Calculated properties

According to r2SCAN+rVV10, In₂AsN [#92] has a mean atomic volume of 22 Å3/atom.
According to r2SCAN+rVV10, ZnSnSiO5 [Pnma] has a mean atomic volume of 12 Å3/atom.
At the r2SCAN+rVV10 level, BiAsS₃ [#14] shows a mean atomic volume of 24 Å3/atom.
At the r2SCAN+U+rVV10 level, the iron indium gallium oxide FeIn₂GaO₆ [#51] shows a mean atomic volume of 12 Å3/atom.
According to r2SCAN, ZnAl2O4 spinel [Fd-3m] has a mean atomic volume of 9 Å3/atom. In the lab, it shows a volume of 9.44 Å³/atom (diffraction).
According to r2SCAN, K₃Mg₃Mn₂Zn₇SbP₈ [#8] has a mean atomic volume of 21 Å3/atom.
According to r2SCAN+rVV10, RhNb2O7 [Pnna] has a mean atomic volume of 11 Å3/atom.
According to r2SCAN, intermetallic LiCo₂Ga [#225] (ISPIN = 1) has a mean atomic volume of 11 Å3/atom.
At the r2SCAN level, HfZrO2 [P-6] shows a mean atomic volume of 13 Å3/atom.
According to r2SCAN+rVV10, IrPtSnSiSb [#62] has a mean atomic volume of 19 Å3/atom.
At the r2SCAN level, HfCo3B2 [P6/mmm] shows a mean atomic volume of 10 Å3/atom. Experimentally, it has a volume of 10.27 Å³/atom (diffraction).
At the PBEsol level, Rh2Sn6Ge [Pmmn] shows a mean atomic volume of 23 Å3/atom.
At the r2SCAN level, the vanadium chromium germanide V₃CrGe₄ [#146] shows a mean atomic volume of 14 Å3/atom.
According to revTPSS, the yttrium rhodium platinum germanide Y₄RhPt₆Ge₆ [#229] has a mean atomic volume of 18 Å3/atom.
According to r2SCAN, LiV₂MoRh₄Sb₄ [#111] has a mean atomic volume of 19 Å3/atom.
According to r2SCAN+rVV10, inverse perovskite Sr₃SnO has a mean atomic volume of 27 Å3/atom.